1. β′-AgZn (space group Pm$\bar{3}$m, No. 221), biaxially strained by -1.5% in the (001) plane: DFT-PBEsol volume 15 Å³/atom; vs expt.: unstrained AgZn (Pm-3m): volume = 15.72 Å³/atom (diffraction)
2. MnPtTe$_2$ (space group P$\bar{3}$m1, No. 164): PET-OMat-S (machine-learned potential) formation energy -0.2 eV/atom
3. C$_2$Ge$_2$PbSi$_3$ (space group Pm, No. 6), under an applied pressure of 20 GPa: DFT (r2SCAN) (remark: doubtful) lattice constant c 7.857 Å
4. InN$_2$Sc (space group P4/mmm, No. 123): PBE+D3(BJ)-ATM elastic constant C33 301.5 GPa, elastic constant C44 128.4 GPa